First-principles data

Task: estimate the HISS result for the (100) surface of FePd2Cu (I4/mmm) (3.9 Å film) (remark: doubtful).
Answer: work function 4.71 eV

Task: estimate the MS1 result for a neutral missing sulfur atom (site 3 of 4) in K₂B₂S₇ (P1̄) (44-atom cell, μ_i = μ_i(pure element)) (remark: doubtful: it includes the strain energy of another functional's geometry).
Answer: defect formation energy 0.61 eV

Task: estimate the PBEsol result for the (010) surface plane of HfIn₂ (Cmmm) (thickness t = 6.7 Å).
Answer: surface energy 1.33 J/m2

Task: estimate the BEEF-vdW result for a neutral indium-on-gold antisite defect (4-fold site) in Ca₂Au₃InAl₄ (P4̄m2) (30-atom cell, μ_i = μ_i(pure element)) (remark: doubtful: it includes the strain energy of another functional's geometry).
Answer: defect formation energy 1.02 eV

Q: What does optB88-vdW give for cadmium on the copper site in CoAu₂CuSn₄ (P2/m) (sublattice concentration 1/4) (remark: doubtful: it includes the strain energy of another functional's geometry)?
A: The substitution energy is 0.76 eV.

Task: estimate the HSE06 result for FeB₂O₄ (C2/c) (remark: not the ground state).
Answer: theoretical widest gap near the Fermi level 2.928 eV, theoretical gap between filled and empty levels 2.928 eV and largest spin moment on one atom 3.633 μB

Task: estimate the HSE06 result for VRuAg₂ (P4/nmm).
Answer: density of states within about 0.2 eV of the Fermi level 0.435 states/eV per atom

Task: estimate the r²SCAN result for fluorine on the oxygen site (site 1 of 4) in Mg₃ZnO₄ (P4/nmm) (doped with 3.12% fluorine).
Answer: lattice constant a 2.994 Å, lattice constant c 17.04 Å, mean distance from the doped site to its 6 nearest neighbours 2.232 Å and change in volume per atom 1.477 %

Task: estimate the PBEsol result for the (001) surface plane of Rb₃Cd₂Cl₇ (I4/mmm) (thickness t = 13.1 Å).
Answer: theoretical band gap 2.48 eV

Q: What does r2SCAN+rVV10 give for antimony on the selenium site (5-fold site) in MnSe (Amm2) (sublattice concentration 1/12)?
A: The substitution energy is 2.34 eV.

Q: What does B3PW91 give for a neutral missing cobalt atom in CoTeBr (Cm) (36-atom simulation cell) (remark: doubtful: the run may have ended in a false, metastable or unconverged electronic or spin state)?
A: The theoretical widest gap near the Fermi level is 1.131 eV, the theoretical gap between filled and empty levels is 1.131 eV and the largest spin moment on one atom is 0.395 μB.

Q: What does r²SCAN give for the (100) surface plane of HfZrAs₂S₂ (Imm2) (thickness t = 5.3 Å)?
A: The work function is 3.52 eV.

Q: What does HSE06 give for cerium on the zirconium site in rock salt ZrN (Fm3̄m) (sublattice concentration 1/16)?
A: The substitution energy is 0.69 eV.

Task: estimate the r²SCAN result for Ba₂La₆Te₃S₅ (Imm2) (remark: doubtful: it includes the strain energy of another functional's geometry).
Answer: energy of mixing from BaLa3Te4 and BaLa3S4 in the Cmmm structure 111.7 meV/atom

Task: estimate the HSE06 result for lithium on the copper site (next to 2 Cu and 10 Pd) in Pd₅Cu₃ (Cmmm) (sublattice concentration 1/12).
Answer: substitution energy -0.75 eV

When RbYS2 (R-3m) is measured, the band gap is 4.04 eV (doped, band edge in photoluminescence excitation).
Task: estimate the HSE06@PBE result for RbYS₂ (R3̄m).
Answer: theoretical widest gap near the Fermi level 3.380 eV and theoretical gap between filled and empty levels 3.380 eV